Calculated properties

hexagonal Co2B3 (P63/mmc) | PBEsol | V/N: 7.9 Å³ per atom
BaSrCa2Zn2N4 (Amm2) | r²SCAN0 | calculated smallest valence-to-conduction band gap at the same k-point: 2.292 eV
stannite Cu2ZnGeTe4, +1.12% shear, axes [001] and [100] | PET-OMAD-S (machine-learned potential) | total energy per atom referenced to zero strain: 0.337 meV per atom | σ_shear: 0.353 GPa
PtPd2Te3Se3 (P3m1) | MACE-MPA-0 (machine-learned potential) | elastic stiffness constant C44: 14.65 GPa | ν (Hill average): 0.331 | polycrystalline P-wave velocity: 3.077 km/s | isotropic aggregate VS: 1.546 km/s | elastic-constant Debye temperature TD: 180.7 K
orthorhombic TaTe3Se (Ama2) | HSE06 | V/N: 27.7 Å³ per atom
cubic SrPtSn (P213) | LDA | mean density of states in a window of roughly ±0.4 eV centred on EF: 0.407 states/eV per atom
tetragonal Ba2AgCd4Al3 (P-4m2) | r2SCAN | V/N: 26.1 Å³ per atom
tetragonal WCu8 (I4/mmm), same cell size and shape as WIr8 | r2SCAN | mean density of states in a window of roughly ±0.2 eV centred on EF: 0.694 states/eV per atom
monoclinic C5H13Cl3N2Zn (P21) | r²SCAN+D3(BJ) | ΔEf: -0.45 eV atom⁻¹
K5AuAs2 (R-3m) | PBEsol (remark: doubtful) | directionally averaged hole effective mass (harmonic mean): 2.299 mₑ
ζ-FeZn13, +2.4% (001) biaxial strain | PET-OMat-S (machine-learned potential) | V/N: 15.1 Å³ per atom; vs expt.: unstrained FeZn13 (C2/m): volume = 14.66 Å³/atom (293 K, diffraction)
monoclinic CoInRu4 (Pm) | MACE-MPA-0 (machine-learned potential) | wavenumber of the lowest-lying optical phonon at the Brillouin zone centre (negative if imaginary): 61.33 1/cm
monoclinic Li3Y3Pd2PtSi3 (Cm), ordered, space group Imm2 | SOGGA11 | V/N: 16.9 Å³ per atom
trigonal Co5Ni2Ge4 (P3m1) | PBEsol | ΔEf: -0.21 eV atom⁻¹
trigonal RbMgCrBr6 (P312) | PBEsol | max. atomic spin moment ms: 2.888 μ_B
hexagonal Ta6SiC2 (P-6) | HSE06 (remark: doubtful: it includes the strain energy of another functional's geometry) | ΔEf: -0.25 eV atom⁻¹
tetragonal LaZnAl2Ge (I4mm) | HSE03 | calculated band gap: 0.00 eV
rhombohedral LaZrP2 (R-3m) | r²SCAN+rVV10 | mean density of states in a window of roughly ±0.2 eV centred on EF: 0.389 states/eV per atom | Fermi-surface average of vF: 6.144 10⁵ m/s
tetragonal Mg2CdZnTe4 (I-42m), -1% (001) biaxial strain | r2SCAN | effective mass of electrons: 0.16 mₑ
orthorhombic sulfur(IV) oxide (Aea2) | HSE06+D3(BJ) | calculated smallest valence-to-conduction band gap at the same k-point: 4.933 eV
orthorhombic TiMo5NiPt (Pmm2) | SevenNet-0 (machine-learned potential) | ΔEf: -0.28 eV atom⁻¹
rhombohedral YAlCO (R-3m), uniaxial strain ∥ [11-20]: -1.6% | r2SCAN | calculated band gap: 0.71 eV
TaMn4Al3 (P4/mmm) | rSCAN | magnetic moment per atom: 1.18 μB/atom
tetragonal Ba5Hf4Se13 (I4/mmm) | MACE-MPA-0 (machine-learned potential) | ΔEf: -1.64 eV atom⁻¹